1. TiZr$_{2}$S$_{2}$Se$_{4}$ (P3m1): r²SCAN+SOC (remark: doubtful: the gap is so narrow that the bands may be crossed or inverted) calculated VBM–CBM gap 0.03 eV
2. Zn4SeTe3 (Cmmm): SCAN+rVV10 calculated VBM–CBM gap 0.00 eV
3. Hg$_{4}$Zn$_{3}$STe$_{6}$ (R3m): Stillinger-Weber (force field) (remark: without LO-TO splitting) highest Γ-point phonon frequency 365 1/cm
4. Co4 Eu1 P3 (#123), biaxially strained by +1% in the (001) plane: r2SCAN density of states within about 0.2 eV of the Fermi energy 0.492 states/eV per atom, spin polarisation in the vicinity of the Fermi level 19.14 %, largest local magnetic moment (spin contribution) 6.783 Bohr magnetons, energy difference ΔE with respect to the unstrained lattice 2.666 meV/atom, mean in-plane stress σ$_{∥}$ (positive = tensile) 3.093 GPa
5. Al$_{5}$PdFe$_{4}$ (P4/mmm): WC density of states within about 0.2 eV of the Fermi energy 0.856 states/eV per atom, spin polarisation in the vicinity of the Fermi level -57.61 %, largest local magnetic moment (spin contribution) 0.755 Bohr magnetons
6. Sn$_{2}$CoZr$_{4}$Hf$_{2}$ (Amm2): r2SCAN ΔH$_{f}$ -0.41 eV atom⁻¹
7. Zn$_{4}$Mg$_{3}$S$_{5}$Se$_{2}$ (R3m): MACE-MPA-0 (machine-learned potential) ΔH$_{f}$ -0.99 eV atom⁻¹
8. PdSrGe$_{3}$ (I4mm): PET-OMAD-S (machine-learned potential) ΔH$_{f}$ -0.62 eV atom⁻¹
9. Na4Au2I5Cl (C2/m): PBEsol hole eff. mass (directional harmonic avg.) 0.604 m0
10. Cd$_{7}$S$_{5}$Se$_{2}$ (C2/m): MACE-MPA-0 (machine-learned potential) (remark: without LO-TO splitting) highest Γ-point phonon frequency 235 1/cm
11. VTaO$_{5}$ (Pmc2$_{1}$): LAK calculated VBM–CBM gap 2.11 eV
12. Pb$_{5}$Mg$_{2}$S$_{5}$Se$_{2}$ (Cm): PBEsol ΔH$_{f}$ -0.76 eV atom⁻¹
13. Cs2AgAuSe2 (P-6m2): LDA+SOC (remark: without LO-TO splitting) highest Γ-point phonon frequency 172 1/cm
14. post-perovskite MgGeO3 (Cmcm): HSE06 calculated lowest direct band-gap energy E$_{dir}$ 4.735 eV, median energy of optical transitions 12.88 eV [experimental value: MgGeO3 (Pbca): optical gap = 5.68 eV (polycrystal, 295 K, diffuse reflectance)]
15. Rb$_{2}$SiSb$_{2}$ (Ibam), under biaxial strain of -0.5% in the (010) plane: r2SCAN atomic volume 39.2 Å³ per atom
16. Mo3Co2Ni (P-6m2): WC density of states within about 0.2 eV of the Fermi energy 1.064 states/eV per atom, spin polarisation in the vicinity of the Fermi level -8.26 %, largest local magnetic moment (spin contribution) 0.568 Bohr magnetons